Crystal	Space group	System	measured	Method	Remark	Result
GaS (gallium(II) sulfide)	R-3m	pressure: 1 GPa	GaS (P63/mmc) at ambient pressure: volume = 21.57 Å³/atom (diffraction)	HSE06+D3	-	atomic volume 21 A^3/atom
GaBr2 (gallium dibromide)	Cm	using the GaI2 cell parameters	-	HSE06	doubtful	electron band mass 1.00 m_e
Mn2GeBr6	P-31c	-	-	rev-vdW-DF2	-	atomic volume 27 A^3/atom
Cd4Cu2S5O	C2/m	at 2.5 GPa	-	PBEsol	-	computed energy gap 0.0 eV
Na3Ba3As2Bi	P-62m	-	-	MACE-MPA-0+D3(BJ) (machine-learned potential)	-	c44 23.90 GPa; isotropic Poisson ratio (VRH) 0.209; polycrystalline longitudinal elastic wave velocity vl 3.220 km s⁻¹; transverse elastic wave velocity in the polycrystal 1.954 km s⁻¹; elastic-constant Debye temperature TD 204.4 K
Co8Mn3FeGa4	Pm-3m	-	-	r²SCAN	-	mean density of states in a window of roughly ±0.4 eV centred on EF 0.750 states/eV per atom; spin polarisation near the Fermi level -9.53 %; largest local spin magnetic moment μ_spin 2.997 Bohr magnetons
Ta2W6NbCo	Amm2	-	-	r²SCAN	-	net magnetization 0.2 μ_B/atom
GeSnO3	R3m	-	-	LDA	-	atomic volume 13 A^3/atom
Cd5MgS5Te	P3m1	-	-	PBEsol	-	Hill shear modulus 15.69 GPa; modulus of elasticity (Hill average) 43.04 GPa; c11 78.36 GPa; c12 48.11 GPa; c13 41.24 GPa; c33 85.32 GPa
NbPd2Au	R-3m	using the VPd2Au cell parameters	-	PBEsol	-	mean density of states in a window of roughly ±0.2 eV centred on EF 0.675 states/eV per atom; mean magnitude of the group velocity on the Fermi surface 5.741 10⁵ m/s; Hill shear modulus 70.38 GPa; modulus of elasticity (Hill average) 194.2 GPa; c11 366.3 GPa; c12 239.7 GPa
WAl5	R32	-	-	r2SCAN+SOC	-	atomic volume 15 A^3/atom
C6H4Br2O2S	Pc	+2% biaxial strain in the (001) plane	-	r2SCAN+D3(BJ)-ATM	-	atomic volume 14 A^3/atom
K2NaZnF6	I4/m	-	-	PBEsol	-	computed energy gap 0.0 eV
BaPb5O6	C2/m	-	-	MACE-MPA-0 (machine-learned potential)	-	atomic volume 20 A^3/atom
W3ReO12	I4mm	-	-	SCAN	doubtful	imaginary part of the refractive index at 589 nm 0.113
Li5NBr2	Immm	-1.5% biaxial strain parallel to (001)	-	LDA	-	computed smallest direct gap 2.418 eV